Calculated properties

| Formula | Space group | System | Method | Remark | Result | experimental value |
|---|---|---|---|---|---|---|
| Sr3Au2In7 | C2/m | (100) surface, 15.0 Å film | DFT-PBEsol | doubtful | electronic density of states near the Fermi level (within about 0.2 eV) 0.498 states/eV per atom | - |
| WV3 | P4/mmm, tetragonal | Mo-on-W substitution (Mo_{W}), 1 out of 8 | DFT-HSE06 | - | substitution energy -0.12 eV | - |
| PdN2O6 | - | 2D form | DFT (LDA) | - | electron affinity 5.74 eV | - |
| Sr3PdAl3Ge2 | P-62m | - | DFT-HSE06 | - | volume 23.0 Å³ per atom | - |
| HgLi2Br4 | P-42m, tetragonal | neutral Br-site vacancy (V_{Br}), periodic cell with 28 atoms | DFT-r2SCAN | - | mean outward displacement of first-shell atoms from the defect site 0.249 angstrom; largest host-atom relaxation distance 0.568 angstrom | - |
| Al3Cu3Pt4 | P1, triclinic | neutral Pt-site vacancy (V_{Pt}) (next to 3 Al, 5 Cu and 3 Pt), periodic cell with 30 atoms | r2SCAN+SOC | - | electronic density of states near the Fermi level (within about 0.4 eV) 0.379 states/eV per atom | - |
| Zr6Mn7 | R-3m | (10-11) surface, 8.4 Å film | DFT-PBEsol | doubtful: the cells may be in different spin or electronic states, so their differences needn't come from the stated change | electron work function 3.49 eV | - |
| Mn2Fe4Ni | R-3m | (0001) surface, 13.9 Å film | MACE-MPA-0 (machine-learned potential) | - | surface energy 2.10 J m⁻² | - |
| CuTeSeCl | P21/c, monoclinic | - | HSE06+D3 | - | average interlayer distance d 5.281 angstrom | - |
| PdRb2F3Br | Amm2, orthorhombic | (110)-oriented surface, slab thickness = 9.0 Å | r2SCAN+rVV10 | doubtful: the cells may differ in a second way, such as a distortion that only some of them made, so their differences needn't come from the stated change | ionization potential 4.93 eV | - |
| Ga5CoSm | P4/mmm, tetragonal | - | DFT-PBEsol | not the ground state | electronic density of states near the Fermi level (within about 0.4 eV) 1.269 states/eV per atom; spin polarization near the Fermi level 73.70 %; largest local spin magnetic moment μ_spin 5.416 μ_B | - |
| TiCoAl4 | Amm2 | - | MACE-MPA-0 (machine-learned potential) | - | lowest zone-centre optic mode frequency (negative when imaginary) 90.13 1/cm | - |
| KTaO3 | Pm-3m | Y substituting for Ta, 1 in 7 | DFT-r2SCAN | - | substitution energy 3.82 eV | - |
| Bi2ZnSr | I4/mmm, tetragonal | neutral C interstitial (C_{i}), vs. pure elements, 32 atoms/cell | DFT-r2SCAN | - | formation enthalpy 4.43 eV | - |
| stannite SnHgCu2Te4 | - | Pd-on-Cu substitution (Pd_{Cu}), 1 out of 8 | DFT-PBEsol | - | substitution energy 0.03 eV | - |
| HgZn4S5 | I-4 | neutral H interstitial, 30-atom cell | DFT-PBEsol | - | computed maximum bandgap in the neighbourhood of the Fermi energy 1.230 eV; computed E_LUMO − E_HOMO 0.000 eV | - |
| Pt5S8Se2 | P-3m1, trigonal | As-on-Se substitution (As_{Se}), 1 out of 6 | DFT-r2SCAN | - | computed E_LUMO − E_HOMO 0.000 eV | - |
| Pd5Sn7 | I4mm | neutral Pd vacancy (5-fold site), 36-atom cell | DFT-r2SCAN | - | electronic density of states near the Fermi level (within about 0.4 eV) 0.353 states/eV per atom | - |
| GaZnNi4Hf2 | - | thin film exposing the (10-10) face, t ≈ 10 Å, outermost Ni atoms replaced with Pd | DFT-HSE06 | - | computed E_gap 0.00 eV | - |
| YNbO4 | I41/amd | - | DFT-r2SCAN | - | volume 14.6 Å³ per atom | YNbO4 (C2/c): volume = 12.22 Å³/atom (diffraction) |
| RhMg2Sr | Cmcm, orthorhombic | (001)-oriented surface, slab thickness = 12.0 Å | DFT-PBEsol | - | computed E_gap 0.00 eV | - |
| Bi2CuPd9 | P4/mmm, tetragonal | In-on-Pd substitution (In_{Pd}) (site 4 of 4), 1 out of 18 | DFT-PBEsol | - | unit-cell parameter a 4.007 angstrom; lattice parameter c 11.99 angstrom; average distance from the dopant site to its 12 nearest neighbors 2.855 angstrom; volumetric strain based on volume per atom 1.569 % | - |
| Pt4Co5 | - | thin film exposing the (110) face, approximately 11 Å thick, {100} in cubic notation | DFT-PBEsol | - | magnetic moment per atom 1.19 μB/atom | - |
| Al2AsBi | I-42d, tetragonal | - | DFT-HSE06 | - | computed maximum bandgap in the neighbourhood of the Fermi energy 1.327 eV; computed E_LUMO − E_HOMO 1.327 eV | - |